W4Mo (I4/m) was studied in PET-OMAD-S (machine-learned potential), where its V/N equals 15.6 Å3/atom.
Within LDA, Mg4TeSe3 (No. 160) (-3% biaxial strain in the (0001) plane) is found to have a V/N of 26.6 Å3/atom.
AlB5P6 (No. 8) (+0.8% uniaxial strain along [100]) was studied in GFN1-xTB (tight binding), where its V/N equals 13.5 Å3/atom.
Within PBEsol, Pb2CrSe2Te (No. 156) is found to have a V/N of 25.5 Å3/atom.
Within PBE+D3(BJ), CuGaO2 (P4mm) is found to have a V/N of 12.3 Å3/atom. Measurements on CuGaO2 (R-3m) find a volume of 11.32 Å³/atom (diffraction).
Within GFN1-xTB (tight binding), AlB5N6 (No. 156) is found to have a V/N of 6.8 Å3/atom.
Within PBE, rutile SnO2 (No. 136) is found to have a V/N of 12.8 Å3/atom. As measured, it has a volume of 11.92 Å³/atom (diffraction).
CoNiGeSi (No. 31) (-1.5% uniaxial strain along [100]) was studied in CHGNet 0.3.0 (machine-learned potential), where its V/N equals 12.7 Å3/atom.